Computed values

CuZn (P4/mmm); GGA-PBEsol; density of states N(E) averaged over approximately EF ± 0.2 eV 0.250 states/eV per atom; average Fermi velocity 13.34 10⁵ m/s; total energy with respect to the CuPt structure type -33.16 meV per atom
ordered Sn0.4Ge0.6Se0.6Te0.4 (R3m); GGA-PBE; hole conductivity effective mass (directional harmonic mean) 0.159 m_e; polycrystalline shear modulus in the Voigt-Reuss-Hill approximation 14.91 GPa; VRH Young's modulus 38.79 GPa; Hill-averaged Poisson ratio 0.301; vL (polycrystal) 3.037 km/s
ordered Cd0.5Zn0.5O (P3m1), biaxially strained by +1% in the (0001) plane; MACE-MPA-0+D3(BJ) (machine-learned potential) (remark: without LO-TO splitting); highest phonon wavenumber at q = 0 (without LO–TO splitting) 521 1/cm
CaMnPb2 (I-4m2), +1% biaxial strain in the (001) plane; SevenNet-l3i5 (machine-learned potential); E_strained − E_unstrained 0.883 meV per atom; mean in-plane normal stress in the tension-positive convention 0.525 GPa
FeCoB2 (P21/m), under uniaxial strain of +1% in the [100] direction; GGA-PBE; mean atomic volume 7.9 Å3/atom
MnFe2Pd4Ni5 (Pmm2); WC; theoretical bandgap 0.00 eV
hexagonal La2O2S (P-3m1), biaxially strained by +1.5% in the (0001) plane; PBE0; theoretical min. direct gap 5.277 eV
Li5Cl4Br (I4/mmm); r2SCAN+rVV10; theoretical min. direct gap 6.839 eV
AlGa2P3 (Cc); PET-OMAD-S (machine-learned potential); formation energy per atom -0.46 eV per atom
W3Re (Immm), under uniaxial strain of +1.5% in the [001] direction; r²SCAN; mean atomic volume 15.8 Å3/atom
TaTe2, 2D sheet; revPBE (remark: doubtful); workfunction 4.35 eV
BaZrO2I2 (P4mm), constrained to the SrZrO2I2 lattice; LDA; theoretical bandgap 0.89 eV
ZnS (P63mc), biaxially strained by +2% in the (0001) plane; SevenNet-l3i5 (machine-learned potential); mean atomic volume 20.8 Å3/atom [experimental value: unstrained ZnS (8-layer polytype, P63mc): volume 19.71 Å³/atom (diffraction)]
In3Al2GaN6 (P31m); PET-OMat-S (machine-learned potential); formation energy per atom -0.45 eV per atom
ordered In0.5Ga0.5S0.5Se0.5, 2D sheet; r²SCAN (remark: doubtful); EA 3.99 eV
Cu5NiSn2 (Amm2), -3% biaxial strain in the (010) plane; r²SCAN; mean atomic volume 13.6 Å3/atom
Y2TaAsO8 (Cm), biaxially strained by -3% in the (100) plane; GGA-PBEsol; theoretical min. direct gap 3.075 eV
Au2C3I (R-3m); SevenNet-l3i5 (machine-learned potential) (remark: without LO-TO splitting); highest phonon wavenumber at q = 0 (without LO–TO splitting) 815 1/cm
ordered PbHf0.5Ti0.5O3 (Pmm2), under uniaxial strain of +1% in the [010] direction; GGA-PBEsol; lattice constant a 4.008 Å; b-axis lattice constant 8.014 Å; cell parameter along the c axis 4.159 Å; density ρ 9.157 g/cc; average nearest-neighbor distance 2.045 Å; smallest first-neighbour distance of titanium 1.775 Å
ordered CdS0.25Se0.25Te0.5 (P3m1), under uniaxial strain of +1% in the [0001] direction; GGA-PBEsol; mean atomic volume 30.3 Å3/atom
trirutile ZnTa2O6, under uniaxial strain of -2.4% in the [110] direction; PBE0@PBE; theoretical bandgap 5.34 eV [experimental value: unstrained ZnTa2O6 (Pbcn): band gap 4.36 eV]
β-CrPO4 (Cmcm), -1.5% biaxial strain in the (001) plane; GGA-PBEsol (remark: not the ground state); electron effective mass m* 1.25 m_e
Sr2LaNi3O7 (Pmm2); PBE+U; lattice constant a 3.957 Å; b-axis lattice constant 11.54 Å; cell parameter along the c axis 3.883 Å
ordered RuGe0.2Si0.8 (R-3m); GGA-PBEsol; mean atomic volume 12.6 Å3/atom
TaC (P-6m2), on the lattice of MoC; LDA; frequency of the lowest Γ-point optical mode (negative values denote imaginary frequencies) 607.1 1/cm
spinel CdAl2O4 (Fd-3m); PET-MAD-S 1.6 (machine-learned potential); mean atomic volume 10.5 Å3/atom
ordered SnS0.375Se0.625 (C2/m); r²SCAN; formation energy per atom -0.40 eV per atom
ordered Hf0.5Ti0.5O2 (Pc), under uniaxial strain of +0.75% in the [001] direction; GGA-PBEsol; mean atomic volume 10.6 Å3/atom
CuSbTe2 (R3m); LDA; density of states N(E) averaged over approximately EF ± 0.2 eV 0.443 states/eV per atom; average Fermi velocity 4.459 10⁵ m/s
cinnabar-type HgSe (P3221); PET-OMat-S (machine-learned potential); elastic stiffness c44 11.40 GPa; Hill-averaged Poisson ratio 0.215; vL (polycrystal) 1.718 km/s; aggregate shear-wave velocity VS 1.035 km/s; θD^el 110.5 K [experimental value: HgSe (F-43m): Poisson's ratio 0.361 (isotropic average of measured elastic constants); HgSe (zincblende, F-43m): Debye temperature 151 K (from elastic constants, low-temperature limit)]
ordered Sc0.5Al0.5N (Fd-3m); GGA-PBE (remark: doubtful: it includes the strain energy of another functional's geometry); energy difference ΔE with respect to the P4/mmm ordered configuration -101.9 meV per atom
ordered In0.5Ga0.5As (Pm); PET-OMAD-S (machine-learned potential); formation energy per atom -0.23 eV per atom